Computed values

Within SevenNet-l3i5 (machine-learned potential), triclinic intermetallic HfNb₃In₂ in No. 1 (-2% biaxial strain in the (001) plane) is found to have a volume of 19.8 Å³ per atom. GeMgO₃ ilmenite (-0.5% uniaxial strain along [0001]) was studied in PET-OMAD-S (machine-learned potential), where its E_strained − E_unstrained equals 0.180 meV atom⁻¹ and its longitudinal stress in uniaxial tension (+) or compression (−) equals -1.191 GPa. Within HSE06+D3(BJ), C9H5F3MoO3 in P1 (at 8 GPa) (remark: doubtful) is found to have a reciprocal of the direction-averaged inverse hole effective mass of 4.405 m_e. orthorhombic intermetallic IrNiPd₄ in No. 38 (-0.75% biaxial strain in the (001) plane) was studied in r2SCAN meta-GGA (remark: doubtful: the run may have ended in a false, metastable or unconverged electronic or spin state), where its N(E) within ~0.2 eV of EF equals 1.348 states/eV per atom, its spin polarisation of the electronic states near the Fermi level equals -47.39 % and its maximum spin magnetic moment on a single atom equals 1.080 Bohr magnetons. orthorhombic iron gold fluoride FeAu₃F₇ in No. 65 was studied in PET-OMat-S (machine-learned potential) (remark: doubtful: it relaxed to a cell whose proportions differ from the given one's by over 8%), where its bulk elastic modulus equals 15 GPa. Pt3PdTe8 in R-3m (on the lattice of Pt3PdSe8) was studied in r²SCAN+rVV10, where its calculated band gap equals 0.00 eV. Within WC, monoclinic AsS₂SnY₄ in No. 10 is found to have an enthalpy of formation of -1.71 eV atom⁻¹. Within rev-vdW-DF2, cubic intermetallic PuZn₂ in No. 227 is found to have a N(E) within ~0.2 eV of EF of 1.783 states/eV per atom, a spin polarisation of the electronic states near the Fermi level of 72.23 % and a maximum spin magnetic moment on a single atom of 5.184 Bohr magnetons. Within HSE06 hybrid DFT, 2H delafossite AlCuO₂ (+0.8% uniaxial strain along [11-20]) is found to have a unit-cell edge length c of 11.30 Å, a D_calc of 5.066 g/cm³, an average nearest-neighbor distance of 1.876 Å, a shortest Cu–neighbor distance in the first coordination shell of 1.866 Å, a maximum first-shell bond length around copper of 1.866 Å and a mean lateral strain ε_lat of -0.120 %. In experiments on unstrained AlCuO2 (P63/mmc), a = 2.858, c = 11.293 Å (diffraction). In experiments on unstrained AlCuO2 (rhombohedral, R-3m), the density is 5.104 g/cm³ (X-ray). monoclinic intermetallic Fe₂Pt₃Pd₇ in No. 12 (+1.8% shear strain between [010] and [100]) was studied in r2SCAN meta-GGA, where its N(E) within ~0.4 eV of EF equals 0.827 states/eV per atom, its spin polarisation of the electronic states near the Fermi level equals -29.76 % and its maximum spin magnetic moment on a single atom equals 3.483 Bohr magnetons. Within HLE17, AgAlSe2O8 in C2/m (at 2 GPa) is found to have a calculated band gap of 3.05 eV. Within HSE06 hybrid DFT, rhombohedral Ca₃GeNi₇Si in No. 166 (R-3m order with 0% unlike pairs) is found to have a calculated band gap of 0.00 eV. rhombohedral C₂CaO₆Sn in No. 148 (-1.5% biaxial strain in the (0001) plane) was studied in DFT-LDA, where its volume equals 12.5 Å³ per atom. rhombohedral barium chromium oxide Ba₃Cr₂O₈ in No. 166 (+0.75% biaxial strain in the (10-10) plane) was studied in GGA-PBEsol, where its volume equals 15.3 Å³ per atom. Experimentally, unstrained Ba3Cr2O8 (R-3m) has a volume of 15.74 Å³/atom (diffraction). Within HSE06 hybrid DFT, monoclinic BeCd₃S₂Te₂ in No. 6 is found to have a shortest Te–neighbor distance in the first coordination shell of 2.449 Å and a maximum first-shell bond length around tellurium of 2.876 Å. Within BEEF-vdW, TiZrNbN2 in R3m is found to have a N(E) within ~0.2 eV of EF of 0.430 states/eV per atom.